First-principles data

Within hybrid DFT (HSE06), Rb2KNb3O9 (P3m1) (at 3 GPa) is found to have a calculated band gap Eg of 3.90 eV.

Within hybrid DFT (HSE06), NaLiZnS2 (P3m1) is found to have a calculated band gap Eg of 3.06 eV. Measurements on NaLiZnS2 (alloy, P-3m1) find a band gap of 3.41 eV (UV-Vis transmission).